DFT results

formula; symmetry; case; theory; result; experiment
hexagonal titanium diboride; -; at 7.5 GPa; DFT-PBEsol; "density of electronic states g(E) within roughly 0.2 eV on either side of the Fermi level 0.122 states/eV per atom; VRH shear modulus G 289.0 GPa; Young's modulus E in the Hill approximation 653.1 GPa; elastic stiffness constant C11 727.9 GPa; elastic stiffness constant C12 85.28 GPa; elastic stiffness constant C13 131.0 GPa"; "TiB2 (P6/mmm): C12 = 49 GPa (by resonant ultrasound spectroscopy, on a single crystal); TiB2 (P6/mmm) at ambient pressure: shear modulus = 249 GPa (ceramic), C13 = 95.25 GPa (single crystal, 300 K); TiB2 (hexagonal, P6/mmm) at ambient pressure: Young's modulus = 530 GPa, C11 = 690 GPa (single crystal, 298 K)"
CrB-type calcium monosilicide; Cmcm; +1.6% biaxial strain in the (001) plane, other dimensions held; PBE+D3; "density of electronic states g(E) within roughly 0.2 eV on either side of the Fermi level 0.432 states/eV per atom; average band velocity magnitude at EF 4.014 10⁵ m/s; strain energy per atom 4.823 meV per atom; half-trace of the in-plane stress tensor (compression negative) 1.990 GPa"; -
ScCu₂; I4/mmm; -; LDA (VWN); "density of electronic states g(E) within roughly 0.2 eV on either side of the Fermi level 0.388 states/eV per atom; average band velocity magnitude at EF 5.006 10⁵ m/s"; -
Ta₃VC₄; Cmmm; -; DFT-PBEsol; "density of electronic states g(E) within roughly 0.2 eV on either side of the Fermi level 0.365 states/eV per atom; VRH shear modulus G 228.1 GPa; Young's modulus E in the Hill approximation 557.1 GPa; Poisson's ratio (Hill) 0.221; polycrystalline longitudinal elastic wave velocity vl 7.076 km s⁻¹; polycrystalline shear wave velocity 4.233 km s⁻¹"; -